Computed values

Crystal; Space group; Method; Remark; Result; observed
Ti₅Si₃; I4/mcm, No. 140; r²SCAN; -; "shear elastic modulus 82 GPa; Young modulus 209 GPa"; "Ti5Si3 (Mn5Si3 type, P63/mcm): Young's modulus = 225 GPa; Ti5Si3 (P63/mcm): shear modulus = 96 GPa (single crystal, Hill average of elastic constants measured by resonance)"
BaZn₂O₃; Immm, No. 71; HSE; -; smallest HSE06 direct gap between the first and second conduction bands near the band edge (up to 5 eV) 2.03 eV; -
CrTiF₆; I4/mmm, No. 139; r²SCAN+U; -; "largest local moment 3.11 Bohr magnetons; saturation magnetisation μ_0M_s 0.00 T; min(E_non-FM) − E_FM -1 meV per magnetic atom"; -
PtSbTe; P213; r²SCAN+rVV10; with spin-orbit coupling; E_hull (compound itself excluded from the hull) 59 meV/atom; -